DFT results

| Compound | Space group | Case | Method | Atomic volume [Å³/atom] | measured |
|---|---|---|---|---|---|
| HfSiS | P4/nmm, No. 129 | - | r2SCAN | 16.6 | volume = 16.52 Å³/atom (diffraction) |
| AuPd2Hf2 | Cmcm, No. 63 | - | r2SCAN | 17.8 | - |
| Hg3S2F2 | I2_13, No. 199 | - | r2SCAN+rVV10 | 18.9 | volume = 19.26 Å³/atom (diffraction) |
| rock-salt CoO | Fm-3m | - | r2SCANh | 9.5 | volume = 9.68 Å³/atom (diffraction) |
| W7Mg16TeO40 | Fmm2, No. 42 | - | r2SCANh | 11.9 | - |
| NaAs | P2_12_12_1, No. 19 | - | r2SCAN | 24.1 | - |
| Ba2SrPd | Pnma | - | r2SCAN | 43.9 | - |
| AuCuS | Cmme, No. 67 | - | r2SCAN | 22.0 | - |
| Ti3PtBa4O12 | R-3m, No. 166 | - | r2SCAN | 13.6 | - |
| GaInSeS | P-3m1, No. 164 | - | HSE06 | 28.3 | - |
| Al4Fe3Mn2 | R-3, No. 148 | nonmagnetic calculation | r2SCAN | 11.5 | - |
| Pb3SnTe4 | P4/mmm | - | HSE06+D3 | 32.0 | - |
| Ga3AuNa | I4mm, No. 107 | - | r2SCAN+rVV10 | 19.4 | - |
| UMg3Ir4 | P4/mmm | - | r2SCAN | 16.1 | - |
| Mg4O3(OH)2 | P-3m1 | - | r2SCAN+rVV10 | 8.5 | - |
| Zr5O2N4 | C2/m, No. 12 | - | r2SCAN | 12.7 | - |